Computed values

compound; symmetry; case; functional; remark; cell volume per atom [Å3/atom]; lab value
rock salt HRb; Fm-3m; -2% biaxial strain parallel to (001); PBEsol; -; 24.9; unstrained HRb (Fm-3m): volume = 27.50 Å³/atom (diffraction)
hcp Al; P63/mmc; -; PET-OMAD-S (machine-learned potential); -; 16.3; Al (Fm-3m): volume = 16.60 Å³/atom (diffraction)
Cd2PdZn; Pmm2; -; MACE-MPA-0 (machine-learned potential); -; 17.9; -
Cd5MgTe6; C2/m; -; PET-MAD-S 1.6 (machine-learned potential); -; 28.0; -
Se2TaTe2Zr; P2/m; -; SevenNet-l3i5 (machine-learned potential); doubtful: it relaxed to a cell whose proportions differ from the given one's by over 8%; 29.0; -
Rh; Fm-3m; at 10 GPa; MEAM (force field); -; 13.3; Rh (Fm-3m) at ambient pressure: volume = 13.75 Å³/atom (diffraction)
TaAsO; P21/c; -; MACE-MPA-0 (machine-learned potential); -; 15.8; -
SnSiO4; P2; +0.8% biaxial strain in the (100) plane; PBE; -; 14.8; -